DFT results

| Formula | Symmetry | Case | Functional | Mean hole mass in HSE06 [mₑ] | experiment |
|---|---|---|---|---|---|
| monoclinic InS<sub>2</sub>Tl | - | carriers: holes | HSE06 with spin-orbit coupling where it matters, averaged at 300 K, over all directions | 0.47 | - |
| Mg<sub>3</sub>S<sub>2</sub>Se | Cmcm, no. 63 | carriers: holes | HSE06 with spin-orbit coupling where it matters, averaged at 300 K, over all directions | 1.40 | - |
| BaClMgSb | R-3m, no. 166 | - | HSE06 with spin-orbit coupling where it matters, averaged at 300 K, over all directions | 0.58 | - |
| Ag<sub>4</sub>Ge<sub>3</sub>H<sub>12</sub>I<sub>12</sub>P<sub>4</sub>Sn | P1, no. 1 | carriers: holes | HSE06 with spin-orbit coupling where it matters, averaged at 300 K, over all directions | 0.51 | - |
| IrS<sub>2</sub>Tl | R-3m, no. 166 | - | HSE06 with spin-orbit coupling where it matters, averaged at 300 K, over all directions | 0.56 | - |
| Al<sub>2</sub>Se<sub>3</sub> | Cc, no. 9 | carriers: holes | HSE06 with spin-orbit coupling where it matters, averaged at 300 K, over all directions | 1.49 | - |
| Be<sub>2</sub>MgTe<sub>3</sub> | Cmc2<sub>1</sub>, no. 36 | carriers: holes | HSE06 with spin-orbit coupling where it matters, averaged at 300 K, over all directions | 0.54 | - |
| rock-salt GaN | - | - | HSE06 with spin-orbit coupling where it matters, averaged at 300 K, over all directions | 0.60 | GaN (hexagonal, P63mc): hole mass 0.8 m_e (300 K) |
| AgAuGeRaS<sub>4</sub> | P2<sub>1</sub>2<sub>1</sub>2, no. 18 | - | HSE06 with spin-orbit coupling where it matters, averaged at 300 K, over all directions | 0.95 | - |
| AgAlBeTe<sub>3</sub> | Cc, no. 9 | carriers: holes | HSE06 with spin-orbit coupling where it matters, averaged at 300 K, over all directions | 0.61 | - |
| Hf<sub>2</sub>N<sub>2</sub>Te | P4<sub>2</sub>/nmc, no. 137 | carriers: holes | HSE06 with spin-orbit coupling where it matters, averaged at 300 K, over all directions | 0.50 | - |
| Al<sub>2</sub>H<sub>4</sub>P<sub>4</sub>Zn | I-4, no. 82 | carriers: holes | HSE06 with spin-orbit coupling where it matters, averaged at 300 K, over all directions | 0.78 | - |
| GaTe<sub>2</sub>Tl | C2/c, no. 15 | carriers: holes | HSE06 with spin-orbit coupling where it matters, averaged at 300 K, over all directions | 0.32 | GaTe2Tl (I4/mcm): hole mass 0.73 m_e (Hall effect analysis) |
| Be<sub>3</sub>CdSe<sub>8</sub>Zn<sub>4</sub> | Cmm2, no. 35 | carriers: holes | HSE06 with spin-orbit coupling where it matters, averaged at 300 K, over all directions | 0.62 | - |
| MgZn2BeTe4 | Pmn21 | carriers: holes | HSE06 with spin-orbit coupling where it matters, averaged at 300 K, over all directions | 0.55 | - |
| Cd<sub>2</sub>MgSe<sub>3</sub> | Cmc2<sub>1</sub>, no. 36 | carriers: holes | HSE06 with spin-orbit coupling where it matters, averaged at 300 K, over all directions | 1.08 | - |